DFT results

As measured, GaAl2N3 (alloy, P63mc) has a band gap of 4.87 eV (film, optical transmittance and reflectance). When GaAl2N3 in P3m1, #156 is calculated with GW (G0W0@PBE), the theoretical Eg is 4.21 eV.
Experiment gives unstrained SiC (8H, P63mc) a band gap of 2.86 eV (indirect, exciton gap). We ran DFT (PBE) on 8H-SiC in P63mc (+0.8% biaxial strain in the (0001) plane) and found that its theoretical Eg is 1.75 eV.
When LaYAl2O6 in R32 (-3% biaxial strain in the (10-10) plane, other dimensions held) is calculated with DFT (PBEsol) (remark: doubtful: the cells may differ in a second way, such as a distortion that only some of them made, so their differences needn't come from the stated change), the me* is 0.88 m_0.
Experiment gives ZnSnAs2 (I-42d) at ambient pressure a volume of 25.04 Å³/atom (diffraction). We ran DFT (PBEsol) on chalcopyrite zinc tin arsenide (pressure: 3 GPa) and found that its cell volume per atom is 23.9 Å³ per atom.